Computed values

[r²SCAN] Bi1 Ca2 I1 (#123): formation energy = -1.36 eV/atom
[LDA] C1 Si1 Sn1 Ta1 (#25) (remark: doubtful): density of states within about 0.2 eV of the Fermi level = 0.651 states/eV per atom
[SOGGA] Cd1 Pb2 Sn1 Te4 (#12): theoretical band gap = 0.00 eV
[GGA-PBEsol] NbCo6Ti5 (Cmmm): bulk modulus = 182 GPa
[PET-MAD-S 1.6 (machine-learned potential)] scheelite-type LiLuF4: formation energy = -4.04 eV/atom
[r²SCAN+D3(BJ)] Bi3Se4 (R-3m), -2% uniaxial strain along [0001]: volume = 28.8 Å³/atom [experiment: unstrained Bi3Se4 (R-3m): volume 29.67 Å³/atom (diffraction)]
[GGA-PBEsol] Cd2 Cs1 H3 O10 S2 (#12): density = 4.242 g/cm³, mean distance to the nearest neighbour = 1.526 Å, lattice constant a = 9.356 Å, lattice constant b = 6.983 Å, lattice constant c = 7.617 Å, β of the conventional cell = 113.0 °
[LDA] pyrite-type GeN2 (Pa-3), -1% uniaxial strain along [111] (remark: doubtful): hole mass (harmonic mean over directions) = 0.486 m_e
[DD-RSH-CAM] Al2 C6 Cl10 N2 S4 (#2), at 1.5 GPa: theoretical smallest direct gap = 2.295 eV
[r²SCAN] half-Heusler TiNiGe (#216), +2.4% uniaxial strain along [111], other dimensions held: electron effective mass = 0.96 m_e
[GGA-PBEsol] CrPd6Zn (P4/mmm), spins 120° spiral (remark: doubtful): energy relative to the parallel start = -33.09 meV per Cr atom
[HSE] Hf2 O6 Pb1 Sr1 (#51), Pmma order with 33% unlike pairs: onset of strong absorption (10 per μm) = 5.359 eV, reflectance at 589 nm = 13.65 %, refractive index at 589 nm = 2.172, extinction coefficient at 589 nm = 0.000, refractive index at 193 nm = 3.035, extinction coefficient at 193 nm = 1.282
[GGA-PBEsol] CsRb2Au3Sb2 (R-3m), on the lattice of CsK2Au3Sb2: median energy of the optical transitions = 2.587 eV
[GGA-PBEsol] Ag2 S1 Se3 Si1 Zn1 (#8): density = 5.301 g/cm³, mean distance to the nearest neighbour = 2.315 Å, lattice constant a = 7.679 Å, lattice constant b = 7.799 Å, lattice constant c = 7.150 Å, β of the conventional cell = 122.2 °
[HSE] Ag2 Co1 Cu2 (#139), +1% biaxial strain in the (001) plane: magnetic moment = 0.35 μB/atom
[r²SCAN+SOC] Ru1 Ta7 (#139): formation energy = -0.15 eV/atom